DFT results

| Crystal | Symmetry | System | observed | Theory | Remark | Volume [Å³ per atom] |
|---|---|---|---|---|---|---|
| K4Cl2IBr | P2/m | 1 + 1 superlattice | - | PBEsol+D3(BJ) | - | 32.2 |
| Ga3AlP2SbAs | Cm | 1 + 1 superlattice | - | DFT-PBE | - | 23.6 |
| MgScAu6 | P-3m1 | 2/2 SL | - | MACE-MPA-0 (machine-learned potential) | - | 18.2 |
| HfZrN2 | C2/m | - | - | DFT (r2SCAN) | - | 11.8 |
| nickel (Ni) | - | - | volume 10.94 Å³/atom (diffraction) | MEAM (force field) | - | 10.9 |
| ordered Hg0.5Zn0.5Se0.5S0.5 | R3m | 4/4 SL | - | PBEsol+D3 | - | 23.7 |
| GaSbAl2N2As2 | P3m1 | 1/1 SL | - | DFT-PBE | - | 19.4 |
| rutile tin(IV) oxide | - | - | volume 11.92 Å³/atom (diffraction) | DFT (r2SCAN) | - | 12.1 |
| ordered Hf0.5Zr0.5SnO4 | P-1 | 1/1 SL | - | SevenNet-0 (machine-learned potential) | - | 12.9 |
| Al | Fm-3m | - | volume 16.60 Å³/atom (diffraction) | WC | - | 16.1 |
| SrCaNCl | R3m | - | - | DFT-PBE | - | 21.3 |
| PdPtGeSi | Pm | 1/1 SL | - | DFT-PBEsol | - | 15.4 |
| ZrSnS2SeTe | P3m1 | 1/1 SL | - | PBE+D3(BJ) | - | 24.9 |
| Ti2NbVSi3Pd | Pmmm | 2/2 SL | - | PET-OMAD-S (machine-learned potential) | - | 14.1 |
| Nb2MoWS2Se6 | Pmm2 | 1 + 1 superlattice | - | GFN1-xTB (tight binding) | - | 17.9 |
| ordered Ge0.5Sn0.5O2 | P21/m | - | - | MACE-MPA-0 (machine-learned potential) | doubtful | 12.6 |
| ordered Mg0.5Zn0.5S0.5Se0.25Te0.25 | P1 | 2/2 SL | - | DFT-PBE | - | 24.8 |
| layered perovskite Li2SrTa2O7 | I4/mmm | - | volume 11.83 Å³/atom (diffraction) | DFT-PBEsol | - | 11.8 |
| ZrSnS3Se | P3m1 | - | - | PBE+D3(BJ) | - | 23.0 |
| Fe2Co4MnNi | P4/mmm | 1 + 1 superlattice | - | MACE-MPA-0 (machine-learned potential) | - | 11.2 |
| ordered CoNiSi1.5Ge0.5 | Pm | 1/1 SL | - | SevenNet-l3i5 (machine-learned potential) | - | 12.3 |
| Mn2NiCuBiSb | Pmm2 | 1/1 SL | - | DFT-PBEsol | - | 17.9 |
| MoRu2Co | P-6m2 | - | - | revPBE | - | 13.8 |
| AlSb | F-43m | - | volume 28.86 Å³/atom (diffraction) | PET-OMAD-S+D3(BJ) (machine-learned potential) | - | 28.2 |